Computed values

## Cd3MnO4 (Cmmm, orthorhombic)
r2SCAN+U results
average volume per atom: 12.6 Å^3/atom

## SiTe (C2/m, monoclinic)
r2SCAN+rVV10 results
average volume per atom: 31.1 Å^3/atom

## orthorhombic YF3 (Pnma, orthorhombic)
HSE06+D3 results
average volume per atom: 11.8 Å^3/atom
expt.: volume 11.96 Å³/atom (diffraction)

## AuAlO2 (P4_2/mmc, tetragonal)
r2SCAN+rVV10 results
average volume per atom: 13.5 Å^3/atom

## Mn2Al3 (P4_132, cubic)
r2SCAN results
average volume per atom: 14.0 Å^3/atom

## NbOF3 (Cc)
r2SCAN results
average volume per atom: 13.7 Å^3/atom

## GeO2 (Pn-3m, cubic)
B3LYP results
average volume per atom: 11.0 Å^3/atom
expt.: GeO2 (P42/mnm): volume 9.26 Å³/atom (diffraction)

## ordered SnSb0.5As1.5 (Immm, orthorhombic)
LDA results
average volume per atom: 23.0 Å^3/atom